Simulation summary

crystal & space group & theory & enthalpy of formation [eV per atom] & experimental value \\
\hline
LiMgH$_{3}$ & R3c & DFT-r2SCAN & -0.34 & - \\
vanadium antimonate (VSbO$_{4}$) & I4$_{1}$/amd & r2SCAN+rVV10 & -2.02 & - \\
Ba$_{3}$Ir$_{2}$H$_{12}$ & P$\bar{3}$m1 & r2SCAN+rVV10 & -0.67 & - \\
PbZn$_{19}$Sn$_{2}$S$_{19}$ & P3m1 & DFT-r2SCAN & -0.88 & - \\
gallium sesquioxide (Ga$_{2}$O$_{3}$) & R3m & r2SCAN+rVV10 & -2.00 & Ga2O3 (C2/m): formation enthalpy -259.9 kcal/mol (298 K) \\
GaAlSe$_{3}$ & Cmc2$_{1}$ & HSE06+D3 & -0.84 & - \\
Hg$_{2}$P$_{3}$Cl & C2/c & r2SCAN+rVV10 & -0.31 & - \\
TlGeSbO$_{6}$ & P312 & DFT-r2SCAN & -1.44 & - \\
InPb & P4/mmm & DFT-r2SCAN & 0.02 & InPb (alloy, Fm-3m): formation enthalpy 2.594 kJ/mol (315 K, liquid tin solution calorimetry) \\
CaCd$_{3}$O$_{4}$ & Pm$\bar{3}$m & r2SCAN+rVV10 & -1.81 & - \\
Tl4(HAsO4)2·H2O & C2 & r2SCAN+rVV10 & -1.14 & - \\
Na$_{4}$In$_{2}$O & Cmmm & DFT-r2SCAN & -0.63 & - \\